Computed values

We ran r²SCAN+rVV10 on ordered CsHg0.5Cd0.5Br3 [#164] and found that its net spin moment is 0.00 Bohr magnetons per atom.
We ran r²SCAN+rVV10 on vacancy-ordered double perovskite cesium titanium bromide and found that its formation energy from the elements is -1.77 eV/atom. When Cs2TiBr6 (Fm-3m) is measured, the formation enthalpy is -1553 kJ/mol.
We ran r²SCAN+rVV10 on AgHgScI6 [P312] and found that its formation energy from the elements is -0.75 eV/atom.
When UCd3O6 [#14] is calculated with DFT-r2SCAN, the calculated direct gap E_g^dir is 2.01 eV.
When RbVB2O6 [Pmn21] is calculated with DFT-r2SCAN, the density is 3.17 g/cc, the decomposition energy (negative if stable) is 28 meV/atom and the crystal binding energy relative to isolated atoms is 5.99 eV/atom.
When gallium antimonate [#65] is calculated with DFT-HSE06, the calculated VBM–CBM gap is 3.16 eV.
We ran r²SCAN+rVV10 on 2H-molybdenum diselenide [#194] and found that its net spin moment is 0.00 Bohr magnetons per atom.
When γ-silver iodide is calculated with r²SCAN+D4, the average volume per atom is 35.0 Å³/atom. Measurements on it find a volume of 34.31 Å³/atom (diffraction).
We ran r²SCAN+rVV10 on tin ditelluride [#140] and found that its density is 6.58 g/cc, its decomposition energy (negative if stable) is 90 meV/atom, its crystal binding energy relative to isolated atoms is 2.93 eV/atom and its density of states at the Fermi level is 0.07 per eV per atom.
We ran DFT (LDA) on copper germanide [#65] (compare: elements) and found that its calculated E_g (LDA) is 0.00 eV.
We ran DD-r²SCANH with spin-orbit coupling on Na2SrSnS4 [Fmm2] and found that its DD-r2SCANH minimum direct gap minus fundamental gap is 0.20 eV.
When Os3ReCa2 [#194] is calculated with DFT-r2SCAN, the average volume per atom is 17.9 Å³/atom.
When V2Nb2BaO10 [#166] is calculated with DFT-r2SCAN, the average volume per atom is 15.9 Å³/atom.
When ReYLi2O6 [#146] is calculated with DFT-r2SCAN, the electronic dielectric constant is 4.80, the lowest optical phonon frequency at Γ is 145 1/cm, the max. Gamma-point phonon frequency (incl. LO/TO splitting) is 869 1/cm and the mean polar phonon frequency is 188 1/cm.
We ran DFT-r2SCAN on LiGe2 [Cmcm] and found that its average volume per atom is 17.1 Å³/atom.
We ran r²SCAN+rVV10 on defect chalcopyrite HgIn2Te4 [I-4] and found that its density is 6.35 g/cc, its decomposition energy (negative if stable) is -16 meV/atom and its crystal binding energy relative to isolated atoms is 2.67 eV/atom. Measurements on HgIn2Te4 (I-4) find a density of 6.3 g/cm³ (defect chalcopyrite (uncertain)).
When In2Sr [#194] is calculated with DFT-PBEsol, the minimum eigenvalue of the electron-phonon resistivity tensor ρ_e-ph at 300 K is 25.34 μΩ·cm, the ratio of the resistivity along the least conductive direction to that along the most conductive is 2.54, the phonon-limited electrical resistivity at 77 K from the Ziman formula is 6.46 μΩ·cm, the temperature coefficient of the phonon-limited resistivity at 300 K is 0.345 % per K, the τ_Drude(300 K) is 32.6 fs and the PBEsol plasma energy is 2.17 eV.
We ran DFT-r2SCAN on Pd2Ca2H [#123] and found that its density is 5.52 g/cc, its decomposition energy (negative if stable) is 44 meV/atom, its crystal binding energy relative to isolated atoms is 3.58 eV/atom and its density of states at the Fermi level is 0.28 per eV per atom.
We ran DFT-r2SCAN on CsAuO2H2 [#1] and found that its formation energy from the elements is -1.02 eV/atom.
We ran DFT-r2SCAN on AuCu3-type Pt3Lu and found that its total solar absorptance of a smooth, flat surface is 44 %, its localised surface plasmon Q factor (−ε_1/ε_2) for 633 nm light is 0.00, its power reflection coefficient at 633 nm is 46 %, its visible light transmission (VLT) at 10 nm film thickness is 14 %, its 633 nm reflectivity contrast between light polarizations is 0 points and its second-highest principal plasma energy divided by the highest is 1.
We ran DFT-r2SCAN on titanium diantimonide [#140] and found that its intrinsic resistivity at 300 K is 49.0 μΩ·cm.
We ran r²SCAN+rVV10 on AlLu [#57] and found that its principal EFG component V_zz at Al is -1.69 10²¹ V/m², its field-gradient asymmetry (V_xx − V_yy)/V_zz at the Al nucleus is 0.10, its ν_NQR of the highest-frequency ²⁷Al line is 1.79 MHz and its NQCC of ²⁷Al is 5.99 MHz.
When InMoO4 [C2/m] is calculated with DFT-r2SCAN, the electronic dielectric constant is 6.68.
We ran DFT-r2SCAN on aluminum tantalate [#65] and found that its net spin moment is 0.00 Bohr magnetons per atom.
We ran r²SCAN+U on Ni3MnO4 [C2/m] and found that its net spin moment is 0.00 Bohr magnetons per atom.
We ran DFT-r2SCAN on BaHfB2O6 [#167] and found that its density is 5.53 g/cc, its decomposition energy (negative if stable) is -40 meV/atom and its crystal binding energy relative to isolated atoms is 6.99 eV/atom.
We ran DFT-r2SCAN on LiCuMg2N2 [R3m] and found that its calculated VBM–CBM gap is 0.00 eV.
When CdSr2Br2Cl4 [#5] is calculated with r²SCAN+D3, the calculated VBM–CBM gap is 3.42 eV.
When TiAl3-type Ga3Nb is calculated with anisotropic Eliashberg theory in PBEsol, the T_c obtained by solving the anisotropic Eliashberg equations is 0.0 K.
We ran r²SCAN+rVV10 on Rb2CO3 [P21/c] and found that its formation energy from the elements is -1.93 eV/atom. Experiment gives it a formation enthalpy of -1136 kJ/mol (298 K).
When SrRa2I6 [#139] is calculated with r²SCAN+rVV10, the net spin moment is 0.00 Bohr magnetons per atom.
When Rb5NO6H4 [#1] is calculated with HSE06+D3, the calculated VBM–CBM gap is 4.22 eV.